GGA-PBEsol run on Pb2SSe3 (#42) (remark: doubtful: the cell and its end members may not have kept one structure) finished: energy of mixing from PbSe2 and PbS2 in the I4/mcm structure = 10.22 meV/atom
MACE-MPA-0 (machine-learned potential) run on HfO3Pb (#46) finished: volume = 16 Å³/atom [lab value: HfO3Pb (Pbam): volume = 14.12 Å³/atom (diffraction)]
PET-OMat-S (machine-learned potential) run on LaNiSc2 (#99) finished: volume = 23 Å³/atom
PET-MAD-S 1.6 (machine-learned potential) run on Mg3Cd2HgTe6 (P3m1) finished: formation energy = -0.8 eV/atom
HSE run on ReRhZr2 (#123) (remark: without LO-TO splitting) finished: highest zone-center phonon = 284 cm-1
GGA-PBEsol run on Lu2Ni3Ru (#166), -3.6% equibiaxial strain in (10-10) (remark: without LO-TO splitting) finished: highest zone-center phonon = 331 cm-1
PET-OMat-S+D3(BJ) (machine-learned potential) run on Ba2BrI3 (#115) finished: bulk modulus = 22 GPa
vdW-DF-cx run on BCaMg2N3 (#194), -1% equibiaxial strain in (0001) finished: density of states within about 0.4 eV of the Fermi level = 0.182 states/eV per atom
LDA run on 4H-Cu finished: density of states within about 0.2 eV of the Fermi level = 0.298 states/eV per atom, energy relative to the fcc structure = 1.74 meV/atom
GGA-PBEsol run on As2B7N5 (#119) finished: formation energy = -0.4 eV/atom
GGA-PBEsol run on CsIn2O2Rb (#8) finished: formation energy = -1.1 eV/atom
SCAN run on Bi3Cd3S2Sc3Se (#8) (remark: doubtful: it includes the strain energy of another functional's geometry) finished: formation energy = -0.6 eV/atom
LDA run on PbS2Se3Sn4 (#44), 1 GPa finished: volume = 24 Å³/atom
WC run on hexagonal TeZn (#186), +2.4% equibiaxial strain in (0001) finished: computed band gap = 1.0 eV [lab value: TeZn (P63mc): band gap = 2.3 eV (nanostructure, micro-photoluminescence of single nanowires at room temperature)]
MACE-MPA-0 (machine-learned potential) run on BaSr2Al3Sn3H3 (R3) finished: elastic constant C44 = 32.12 GPa, Poisson's ratio (Hill average) = 0.239, longitudinal speed of sound in a polycrystal = 4.119 km/s, transverse speed of sound in a polycrystal = 2.411 km/s, elastic Debye temperature = 280.1 K
HSE run on Mg2Y6Ga3Si (I4mm), -1.6% biaxial strain in the (001) plane finished: density of states within about 0.4 eV of the Fermi level = 0.475 states/eV per atom, energy relative to the unstrained cell = 3.583 meV/atom, mean in-plane stress, positive in tension = -1.366 GPa
r²SCAN run on BrHSeTl2 (#11) finished: lattice constant a = 6.598 Å, lattice constant b = 4.832 Å, lattice constant c = 9.404 Å, density = 6.656 g/cm³, mean distance to the nearest neighbour = 2.459 Å, β of the conventional cell = 108.9 °
GGA-PBEsol run on Hg2Mg2S3Se (#160), -2% equibiaxial strain in (11-20) finished: volume = 24 Å³/atom
rVV10 run on NbPtS3Se (P3m1) finished: density = 6.304 g/cm³, mean distance to the nearest neighbour = 2.502 Å, lattice constant a = 3.443 Å, lattice constant c = 11.88 Å, mean distance from the Pt site to its 6 nearest neighbours = 2.529 Å
MACE-MPA-0 (machine-learned potential) run on PdAgC2 (P63/mmc) (remark: doubtful: it relaxed to a cell whose proportions differ from the given one's by over 8%) finished: formation energy = 1.6 eV/atom
GGA-PBEsol run on In2Ga2S5Se (C2), -1.5% uniaxial strain along [100] finished: volume = 20 Å³/atom
LDA run on CSi11 (#115) finished: density of states within about 0.4 eV of the Fermi level = 0.057 states/eV per atom
r2SCANh run on F6SrV (#166), +2% equibiaxial strain in (11-20) finished: volume = 13 Å³/atom
optB86b-vdW run on Re3S6Te2W (#156) finished: magnetic moment = 0.1 μB/atom
GGA-PBEsol run on Nb3Mo3AlSn (R3) (remark: doubtful) finished: resistivity at 300 K = 140 μΩ cm
GGA-PBEsol run on CoPt8 (I4/mmm) finished: density = 20.43 g/cm³, mean distance to the nearest neighbour = 2.698 Å, lattice constant a = 8.246 Å, lattice constant c = 3.873 Å, mean distance from the Pt site to its 12 nearest neighbours = 2.750 Å
rVV10 run on As2Se3 (#62) finished: volume = 26 Å³/atom [lab value: As2Se3 (P21/c): volume = 25.62 Å³/atom (diffraction)]
r²SCAN run on Cl6Fr2InTl (#225) finished: formation energy = -1.8 eV/atom
GGA-PBEsol run on InN (#216) finished: volume = 15 Å³/atom [lab value: InN (P63mc): volume = 15.39 Å³/atom (diffraction)]
r²SCAN run on AlB2-type CrB2 (P6/mmm), +0.75% shear strain between [1-100] and [11-20] (remark: without LO-TO splitting) finished: highest zone-center phonon = 890 cm-1
mBJ run on MgS2TeZn2 (#156) finished: computed smallest direct gap = 1.842 eV
PBEsol+D3 run on CdI2-type SiS2 (P-3m1), +0.75% uniaxial strain along [11-20] (remark: without LO-TO splitting) finished: highest zone-center phonon = 571 cm-1 [lab value: unstrained SiS2 (bulk chain structure of edge-sharing tetrahedra, Ibam): highest zone-centre phonon = 630 cm⁻¹ (Raman)]